Calculated properties

| formula | space group | experimental value | theory | result |
|---|---|---|---|---|
| Ga3InAl2P6 | Cm, No. 8 | - | PBEsol | hole mass (harmonic mean over directions) 0.274 m_e; energy of mixing from InGaP2 and AlGaP2 in the Cm structure -0.516 meV/atom |
| alpha-cristobalite silica | P41212, No. 92 | volume 14.27 Å³/atom (296 K, diffraction) | Tersoff (force field) | volume 15.3 Å³/atom |